Simulation summary

Crystal  Space group  Method  Volume [Å3/atom]  measured
YMgPd2As2  P63/mmc, No. 194  r2SCAN meta-GGA  18.2  -
BaPd2P2  P4/mmm, No. 123  GGA-PBEsol  19.9  -
HfAg  P4/nmm, No. 129  r2SCAN meta-GGA  19.3  -
Li2HfP2  P-3m1, No. 164  r2SCAN meta-GGA  16.8  -
KBa4Zn2Al3Bi  Amm2, No. 38  r2SCAN meta-GGA  32.8  -
ThAu2In  Fm-3m  r2SCAN meta-GGA  22.8  volume = 22.09 Å³/atom (diffraction)
BNT  P1, No. 1  r2SCAN meta-GGA  11.8  -
Na2GeSe3  Cmc21, No. 36  r²SCAN+rVV10  28.3  -
CsNbWO6  P212121, No. 19  r2SCAN meta-GGA  15.7  -
RhH  P42/mmc  GGA-PBEsol  8.6  -
LiSrAuBiAs  P4/nmm, No. 129  GGA-PBE  25.0  -
Li3ClF6  Cm, No. 8  HSE06 hybrid DFT  11.4  -